DFT results

Formula & Space group & Case & Functional & Remark & Result & measured \\
\hline
CuAu-I-type GaAs$_{0.5}$Sb$_{0.5}$ & - & +1% uniaxial strain parallel to [001] & PBE & - & a 4.224 angstrom; c-axis lattice parameter 6.047 angstrom; ρ$_{calc}$ 5.174 g/cm^3; mean nearest-neighbour (NN) spacing 2.569 angstrom; shortest Sb–neighbor distance in the first coordination shell 2.658 angstrom; longest Sb–X distance (X = first-shell neighbor) 2.658 angstrom & - \\
ordered W$_{0.5}$Mo$_{0.5}$Te$_2$ & C2/m & -0.8% uniaxial strain parallel to [001] & PBE & - & calculated bandgap 0.92 eV & - \\
wurtzite MgS & P63mc & - & PBEsol & - & lowest zone-centre optic mode frequency (negative when imaginary) 84.67 cm⁻¹; one-third of the trace of the high-frequency dielectric tensor 4.114 & MgS (rock salt, Fm-3m): electronic permittivity = 5.1 \\
PdLi & P$\bar{6}$m2 & ε$_{biax}$ = +3% in the (10$\bar{1}$0) plane & WC+SOC & - & near-Fermi-level density of states (DOS, window half-width ≈ 0.2 eV) 0.342 states/eV per atom; mean Fermi speed 7.257 10⁵ m/s & - \\
RuPtPdNi & Pmmm & - & PET-OMat-S (machine-learned potential) & - & atomic volume 13.9 Å^3/atom & - \\
Ni$_2$Ge & P6$_3$/mmc & - & PBEsol & - & atomic volume 11.4 Å^3/atom & - \\
Sc$_2$MgC$_2$ & P$\bar{6}$m2 & ε$_{biax}$ = +0.5% in the (0001) plane & revTPSS & - & total energy per atom referenced to zero strain 0.347 meV per atom; avg. in-plane stress (+ = tension) 1.170 GPa & - \\
CuNa$_3$I$_4$ & R$\bar{3}$m & - & PET-OMat-S (machine-learned potential) & - & lowest zone-centre optic mode frequency (negative when imaginary) -52.46 cm⁻¹ & - \\
cubic perovskite TiCaO$_3$ & - & - & SevenNet-l3i5 (machine-learned potential) & - & atomic volume 11.8 Å^3/atom & TiCaO3 (Pnma): volume = 11.18 Å³/atom (298 K, diffraction) \\
Pb$_7$GeO$_8$ & Cm & fixed Sn$_7$GeO$_8$ cell & rev-vdW-DF2 & - & mean nearest-neighbour (NN) spacing 2.209 angstrom; average Pb-site bond length (4 nearest neighbors) 2.369 angstrom & - \\
1T-HfSe$_2$ & P$\bar{3}$m1 & - & CHGNet 0.3.0+D3(BJ) (machine-learned potential) & - & Hill-averaged shear modulus G$_H$ 10.99 GPa; VRH-averaged elastic modulus E 29.40 GPa; C$_{11}$ 55.14 GPa; C$_{12}$ 20.40 GPa; C$_{13}$ 19.36 GPa; C$_{33}$ 44.18 GPa & - \\
K2MnF4 & I4/mmm & - & LDA & - & calculated bandgap 1.77 eV & - \\
ordered In$_{0.5}$Ga$_{0.5}$N & P4/mmm & - & PBEsol+D3(BJ) & doubtful & near-Fermi-level density of states (DOS, window half-width ≈ 0.2 eV) 0.098 states/eV per atom & - \\
ordered Si$_{0.5}$Sn$_{0.5}$ & P3m1 & -1.5% (0001) biaxial strain, out-of-plane dimension fixed & PBEsol & doubtful: the gap is so narrow that the bands may be inverted & hole effective mass m$_h$* harmonically averaged over directions 0.126 m_0 & - \\
Pd$_2$CoSi$_6$ & P$\bar{3}$m1 & - & PBE & - & atomic volume 15.1 Å^3/atom & - \\
bixbyite Mn$_2$O$_3$ & Ia$\bar{3}$ & -0.75% uniaxial strain parallel to [001] & PBEsol & - & ρ$_{calc}$ 5.090 g/cm^3; mean nearest-neighbour (NN) spacing 1.915 angstrom; shortest Mn–neighbor distance in the first coordination shell 1.907 angstrom; longest Mn–X distance (X = first-shell neighbor) 2.224 angstrom; avg. transverse strain ε$_T$ 0.243 % & unstrained Mn2O3 (bixbyite, Tl2O3 type, Ia-3): density = 5.032 g/cm³ (298 K, X-ray density) \\
AlAg$_2$Co$_2$Sb & P3m1 & - & SevenNet-l3i5 (machine-learned potential) & - & C$_{44}$ 17.47 GPa & - \\
bcc Fe & Im-3m & started as bcc & PBEsol & - & a 2.788 angstrom; ρ$_{calc}$ 8.559 g/cm^3; mean nearest-neighbour (NN) spacing 2.414 angstrom; minimum pair distance r$_{min}$ around Fe sites 2.414 angstrom & a = 2.866 Å (α), density = 7.8 g/cm³ (99.98% pure) \\
ilmenite NaSbO3 & R-3 & +2.4% biaxial strain in the (0001) plane & PET-OMAD-S (machine-learned potential) & without LO-TO splitting & highest phonon wavenumber at q = 0 (without LO–TO splitting) 606 cm⁻¹ & - \\
GeS & - & ultrathin sheet & HSE06@PBE & - & electron affinity 3.11 eV & - \\
AsSbSeTe$_2$ & - & ultrathin sheet & HSE06 & - & electron affinity 4.25 eV & - \\
InGaAlP3 & P3m1 & -1% biaxial strain in the (0001) plane & PBEsol & - & lowest zone-centre optic mode frequency (negative when imaginary) 57.93 cm⁻¹ & - \\
Ti$_2$LaKO$_6$ & Pmm2 & - & PBEsol & - & ΔE$_f$ -3.19 eV/atom & - \\
InB$_4$As$_5$ & R3m & - & SevenNet-l3i5 (machine-learned potential) & doubtful: it relaxed to a cell whose proportions differ from the given one's by over 8% & C$_{44}$ 27.25 GPa; Hill-averaged Poisson ratio 0.318; longitudinal wave velocity of the polycrystalline aggregate 4.928 km/s; polycrystalline shear wave velocity 2.548 km/s; Debye temperature from elastic wave velocities 337.5 K & - \\
PtNiGa2 & P4/mmm & - & PBEsol & - & near-Fermi-level density of states (DOS, window half-width ≈ 0.2 eV) 0.456 states/eV per atom & - \\
CrTiC$_2$ & R$\bar{3}$m & ε$_{biax}$ = -1.6% in the (0001) plane & PBEsol & - & near-Fermi-level density of states (DOS, window half-width ≈ 0.2 eV) 0.422 states/eV per atom; mean Fermi speed 3.088 10⁵ m/s; total energy per atom referenced to zero strain 9.398 meV per atom; avg. in-plane stress (+ = tension) -10.84 GPa & - \\
Zn$_5$MgO$_6$ & P$\bar{3}$m1 & -3% uniaxial strain parallel to [11$\bar{2}$0] & PBE & - & atomic volume 10.0 Å^3/atom & - \\
MgCdHfGeO6 & R3 & - & SevenNet-0 (machine-learned potential) & without LO-TO splitting & highest phonon wavenumber at q = 0 (without LO–TO splitting) 719 cm⁻¹ & - \\
LiCuTa2O6 & R3 & - & WC & doubtful & hole effective mass m$_h$* harmonically averaged over directions 3.352 m_0 & - \\
AlLa$_6$Mg & P4/mmm & +1% uniaxial strain parallel to [001] & PBEsol & - & near-Fermi-level density of states (DOS, window half-width ≈ 0.2 eV) 1.295 states/eV per atom; total energy per atom referenced to zero strain 0.440 meV per atom; uniaxial tensile stress (negative in compression) 0.426 GPa & - \\
Pd$_3$Cu$_2$Au$_4$Sb$_3$ & P3m1 & - & PBE & - & ρ$_{calc}$ 10.51 g/cm^3; mean nearest-neighbour (NN) spacing 2.634 angstrom; a 4.285 angstrom; c-axis lattice parameter 15.89 angstrom; mean first-shell distance at the Sb site 2.803 angstrom & - \\
InSc$_6$N$_7$ & R$\bar{3}$m & ε$_{biax}$ = +3% in the (0001) plane & PBEsol & - & avg. in-plane stress (+ = tension) 12.87 GPa & - \\